Calculated properties

PBE0 run on trigonal TiO2 (P3121), O-site P (P_O), 1-in-18 replacement (remark: doubtful) finished: calculated maximum gap around the Fermi energy = 2.616 eV [expt.: undoped TiO2 (anatase, I41/amd): band gap = 3.2 eV]
PBEsol+U run on rhombohedral ZnTlGaO4 (R3m) finished: calculated maximum gap around the Fermi energy = 0.483 eV, calculated HOMO-LUMO gap = 0.483 eV
HSE run on rock-salt BaS (Fm-3m), Ba-site La (La_Ba), La doping level: 6.25% finished: calculated maximum gap around the Fermi energy = 2.695 eV, net spin magnetization integrated over the cell = 1 Bohr magnetons, maximum site-projected spin moment = 0.038 Bohr magnetons [expt.: undoped BaS (rock salt, Fm-3m): band gap = 3.78 eV (indirect)]
r²SCAN run on triclinic Ga2Al2PAs3 (P1), neutral vacant As site (Va_As) (site 3 of 3), 32 atoms/cell finished: calculated maximum gap around the Fermi energy = 0.821 eV, calculated HOMO-LUMO gap = 0.101 eV
HSE run on triclinic KLi4NbO5 (P-1), neutral Li antisite on the Nb site (Li_Nb), 44 atoms/cell finished: calculated maximum gap around the Fermi energy = 2.654 eV, calculated HOMO-LUMO gap = 1.334 eV, net spin magnetization integrated over the cell = 4 Bohr magnetons, maximum site-projected spin moment = 0.760 Bohr magnetons
r²SCAN run on monoclinic W4S5Se3 (Pm) finished: calculated maximum gap around the Fermi energy = 1.057 eV, calculated HOMO-LUMO gap = 1.057 eV
r2SCAN+rVV10 run on SnSSe (P2/m) finished: calculated maximum gap around the Fermi energy = 1.082 eV, calculated HOMO-LUMO gap = 1.082 eV [expt.: SnSSe (alloy, P-3m1): band gap = 1.59 eV (nanostructure, diffuse reflectance)]
GGA-PBE run on hexagonal InGa2N3 (P63mc) finished: calculated maximum gap around the Fermi energy = 0.613 eV, calculated HOMO-LUMO gap = 0.613 eV
GGA-PBE run on monoclinic K2NiAs2 (C2/c), Ni-site Cu (Cu_Ni), 1-in-6 replacement finished: calculated maximum gap around the Fermi energy = 0.224 eV, calculated HOMO-LUMO gap = 0.000 eV
HSE06@PBE run on wurtzite CdS finished: calculated maximum gap around the Fermi energy = 2.129 eV, calculated HOMO-LUMO gap = 2.129 eV [expt.: band gap = 2.4 eV (greenockite)]
HSE03 run on Sb2Te3, sheet, under -2% of biaxial strain in its plane finished: calculated maximum gap around the Fermi energy = 0.973 eV, calculated HOMO-LUMO gap = 0.973 eV
GGA-PBE run on LiNbO3-type MnTiO3, neutral Mn antisite on the Ti site (Mn_Ti), 40 atoms/cell finished: calculated maximum gap around the Fermi energy = 0.342 eV, calculated HOMO-LUMO gap = 0.342 eV
HSE06@PBE run on orthorhombic MgZnTe2 (Pmn21) finished: calculated maximum gap around the Fermi energy = 2.430 eV, calculated HOMO-LUMO gap = 2.430 eV
r²SCAN run on rhombohedral In2PAs (R3m) finished: calculated maximum gap around the Fermi energy = 0.440 eV, calculated HOMO-LUMO gap = 0.440 eV
HSE06@PBE run on monoclinic Sb4Se3Te3 (Pm), neutral vacant Se site (Va_Se) (site 5 of 6), 40 atoms/cell finished: calculated maximum gap around the Fermi energy = 0.367 eV, calculated HOMO-LUMO gap = 0.367 eV [expt.: undoped Sb2Se1.5Te1.5 (alloy): optical gap = 0.09 eV (optical properties)]
r2SCANh run on monoclinic Hg2ZnTe3 (C2) finished: calculated maximum gap around the Fermi energy = 1.282 eV, calculated HOMO-LUMO gap = 1.282 eV